Simulation summary

formula  symmetry  system  functional  result  experiment
α-tungstic oxide  P4/nmm, no. 129  -  HSE06 hybrid DFT  calculated least direct gap 1.76 eV; calculated band gap with spin-orbit coupling 1.73 eV; density 6.94 g/cm³; energy above competing phases 8 meV/atom  WO3 (P21/c): smallest direct gap 3.5 eV (direct optical gap, photoelectrochemical), band gap 2.8 eV (approximate), density 7.16 g/cm³ (specific gravity)
γ-Si3N4  Fd-3m  compare: structure  DFT (PBEsol)  volume in PBEsol 8.29 Å³ per atom; formation energy in PBEsol -1.141 eV per atom  formation enthalpy -1.149 eV/atom (powder, oxide melt drop solution calorimetry); Si3N4 (P63/m): volume 10.39 Å³/atom (200 K, diffraction)
TaNb3Be4B4  Pmm2  -  r2SCAN meta-GGA  density 7.46 g/cm³; energy above competing phases -4 meV/atom; cohesive energy 6.32 eV/atom; states at Fermi level 0.05 per eV per atom  -
Co4MnSe8  F-43m  -  r2SCAN meta-GGA  formation energy -0.39 eV/atom  -